Simulation summary

Q: What does MACE-MPA-0 (machine-learned potential) give for La3TiSc2O9 (Cmmm)?
A: The volume is 13.1 Å³/atom.

Q: What does r2SCAN give for Zr3Sc (Pm-3m)?
A: The volume is 23.5 Å³/atom.

Q: What does MACE-MPA-0 (machine-learned potential) give for Co3PdFe2 (P3m1)?
A: The volume is 12.3 Å³/atom.

Q: What does PBEsol give for TiWTe8 (P422)?
A: The volume is 27.9 Å³/atom.

Task: estimate the PET-OMat-S (machine-learned potential) result for orthorhombic sodium tantalate (Pnma) (uniaxially strained by +1% along [001]).
Answer: volume 12.2 Å³/atom
As measured, unstrained NaTaO3 (Pnma) has a volume of 11.74 Å³/atom (diffraction).

Task: estimate the optB88-vdW result for germanium monoxide (GeO) (Pnma).
Answer: volume 16.8 Å³/atom

Task: estimate the BLYP result for manganese diboride (MnB2) (P6/mmm) (remark: not the ground state).
Answer: volume 7.9 Å³/atom
Measurements on it find a volume of 7.93 Å³/atom (diffraction).

Q: What does PET-OMat-S (machine-learned potential) give for κ-Fe3AlC (Pm-3m) (-0.75% uniaxial strain along [001])?
A: The volume is 10.4 Å³/atom.

Q: What does rev-vdW-DF2 give for MoBiF (P-6m2)?
A: The volume is 19.5 Å³/atom.

Q: What does PET-OMat-S (machine-learned potential) give for Fe4Co3Pd (P4/mmm)?
A: The volume is 12.2 Å³/atom.

Task: estimate the PBE result for Zn3Ag5 (Pm).
Answer: volume 16.5 Å³/atom

Q: What does PET-OMAD-S (machine-learned potential) give for NaLiCl2 (Amm2)?
A: The volume is 20.4 Å³/atom.

Task: estimate the PBEsol result for Ga3P2As (Cc).
Answer: volume 20.9 Å³/atom

Task: estimate the GFN1-xTB (tight binding) result for InGaAlP3 (P3m1) (biaxially strained by +3% in the (0001) plane).
Answer: volume 24.1 Å³/atom

Task: estimate the PBE+D3 result for zinc tin nitride (ZnSnN2) (P-6m2).
Answer: volume 15.3 Å³/atom

Q: What does PBEsol give for YLuAl2O6 (P-3m1) (at 5 GPa)?
A: The volume is 11.1 Å³/atom.